Computed values

Calculations on Li2TeO3 (Cc) with PBE0@PBE yield a theoretical band gap of 4.54 eV.
Calculations on Al8CuNi6Pt (Pmmm) (uniaxial [001] strain of -0.5%) with DFT-LDA yield a volume of 11.9 Å³/atom.
With DFT (PBE), we obtain for Fe2LiNaAs2 (P4mm) (remark: doubtful: it includes the strain energy of another functional's geometry) a formation energy of -0.25 eV/atom.
With DFT (PBE), we obtain for TaAs (P63mc) a density of states within about 0.2 eV of the Fermi level of 1.150 states/eV per atom and a mean Fermi velocity of 3.975 10⁵ m/s.
Calculations on Al2NP (R3m) (+1.5% biaxial strain in the (0001) plane, other dimensions held) with optB86b-vdW yield an energy relative to the unstrained cell of 5.320 meV/atom and a mean in-plane stress, positive in tension of 3.699 GPa.
With r2SCAN meta-GGA, we obtain for rock-salt SnSe (Fm-3m) (on the lattice of PbSe) a theoretical band gap of 0.00 eV. Measurements on unstrained SnSe (orthorhombic GeS type, Pnma) find a band gap of 0.9 eV.
Calculations on InAl3P4 (P-43m) with PET-OMAD-S (machine-learned potential) yield a volume of 21.6 Å³/atom.
With DFT (PBEsol), we obtain for AlSc2N3 (Immm) ([001]–[100] shear strain: +2.25%) a lowest optical phonon at the zone centre (negative if imaginary) of 123.1 cm⁻¹.
With DFT-LDA, we obtain for IrRu2NbO8 (Cmm2) a density of 8.062 g/cm³, a mean distance to the nearest neighbour of 1.945 Å, a lattice constant a of 6.410 Å, a lattice constant b of 6.537 Å, a lattice constant c of 6.049 Å and a mean distance from the Nb site to its 6 nearest neighbours of 1.984 Å.
Calculations on W6Ta (C2/m) (-3.6% equibiaxial strain in (001)) with AM05 (remark: doubtful: the k-mesh, or the interpolation on it, may be too coarse) yield a density of states within about 0.2 eV of the Fermi level of 0.402 states/eV per atom.
With r2SCAN meta-GGA, we obtain for PbHfSr2O6 (I4/m) a mean electron effective mass of 0.40 m_e.
Calculations on ZnMg2Cl6 (C2/m) with PBE+D3(BJ) yield a mean electron effective mass of 0.52 m_e.